With DFT (PBEsol), we obtain for NbO4V (Cmmm) an average DOS within approximately ±0.2 eV of the Fermi level of 0.592 states/eV per atom, a spin polarisation in the vicinity of the Fermi level of 84.71 % and a maximum local spin moment of 1.290 μB.

Calculations on Hf3MoN6Ti2 (Pm) (-1.6% biaxial strain in the (010) plane) with DFT (r2SCAN) (remark: doubtful) yield an energy relative to the unstrained structure of 9.730 meV atom⁻¹.

Calculations on Ge2Pb5Si5 (P3m1) with DFT (LDA) yield an average DOS within approximately ±0.4 eV of the Fermi level of 0.348 states/eV per atom.

With DFT (PBE), we obtain for N2VZr (P-6m2) (remark: without LO-TO splitting) a top zone-centre optical mode of 628 1/cm.

With DFT (r2SCAN), we obtain for MgO4Y2 (I4/mmm) an atomic volume of 11.9 Å3/atom.

With DFT (PBE), we obtain for Ni3PdSi4 (Pm) (remark: doubtful: it includes the strain energy of another functional's geometry) a formation energy per atom of -0.48 eV per atom.

Calculations on CoPt (Pm-3m) with DFT (PBEsol) (remark: doubtful: the cell is unstable against strain in DFT) yield a C11 of 132.4 GPa, a C12 of 294.9 GPa and a C44 of 144.3 GPa.

With DFT (PBEsol), we obtain for O10Ta3V (Amm2) (remark: doubtful) an electron band mass of 1.31 m0.

Calculations on AsNbO6Pb2 (Pmm2) with SevenNet-0 (machine-learned potential) (remark: doubtful: it relaxed to a cell whose proportions differ from the given one's by over 8%) yield a lowest q = 0 optical phonon frequency ν_opt (minus sign if imaginary) of -387.7 1/cm.

Calculations on half-Heusler LiMgP (F-43m) (+1% uniaxial strain along [110], other dimensions held) with DFT (LDA) yield an energy relative to the unstrained structure of 0.600 meV atom⁻¹ and an axial stress under uniaxial loading (tensile positive) of 1.174 GPa.

With DFT (PBEsol), we obtain for B4Ir5 (P6_3/mmc) (+2% biaxial strain in the (0001) plane) (remark: doubtful) an energy relative to the unstrained structure of 8.067 meV atom⁻¹.

Calculations on SrZrS2F2 (P4mm) with DFT (PBEsol) yield a density of 4.886 g/cc, an average distance from each atom to its closest neighbor of 2.473 Å, a lattice constant a of 3.706 Å, a length of lattice vector c of 6.951 Å and an average Sr-site bond length (9 nearest neighbors) of 2.753 Å.

Calculations on an atomically thin sheet of MoReS4 (-0.8% biaxial strain in its plane) with DFT (PBE) yield a WF of 4.49 eV.

Calculations on BiNaO2 (R-3m) with DFT (LDA) yield an atomic volume of 18.5 Å3/atom. As measured, BiNaO2 (C2/c) has a volume of 15.60 Å³/atom (diffraction).

Calculations on Ag2InS4Y (I-4) with revPBE (remark: doubtful) yield a hole effective mass (harmonic mean over directions) of 2.145 m0.

Calculations on InGa3Sb4 (Amm2) with SevenNet-0 (machine-learned potential) (remark: without LO-TO splitting) yield a top zone-centre optical mode of 177 1/cm.

Calculations on magnesium oxide (MgO) (+2.4% biaxial strain in the (001) plane) with PBEsol+D3(BJ) yield a static dielectric constant κ of 11.2. Experiment gives unstrained MgO (Fm-3m) a static permittivity of 9.65.

With DFT (PBEsol), we obtain for C3NTi4 (R-3m) an average DOS within approximately ±0.2 eV of the Fermi level of 0.209 states/eV per atom.

With DFT (PBEsol), we obtain for AlInN4Sc2 (Pmmm) (+0.75% biaxial strain in the (001) plane) a calculated E_g of 0.81 eV.

With DFT (r2SCAN), we obtain for BiSbSe3 (C2) a calculated lowest direct bandgap of 1.252 eV.

With DFT (PBE), we obtain for AlMgRh2 (Fm-3m) an atomic volume of 14.2 Å3/atom.

With MACE-MPA-0+D3(BJ) (machine-learned potential), we obtain for AlLaO6SnTi (F-43m) (+1% uniaxial strain along [111]) an energy relative to the unstrained structure of 1.005 meV atom⁻¹ and an axial stress under uniaxial loading (tensile positive) of 2.888 GPa.

With PET-OMAD-S (machine-learned potential), we obtain for Cd2ZnN2 (I4/mmm) (+0.75% uniaxial strain along [110]) an energy relative to the unstrained structure of 0.218 meV atom⁻¹ and an axial stress under uniaxial loading (tensile positive) of 0.628 GPa.

Calculations on GePt3Si3Zr (Pm) (-1% biaxial strain in the (001) plane) with DFT (PBEsol) yield an average DOS within approximately ±0.2 eV of the Fermi level of 0.463 states/eV per atom, an energy relative to the unstrained structure of 1.978 meV atom⁻¹ and a mean in-plane stress σ_∥ (positive = tensile) of -1.948 GPa.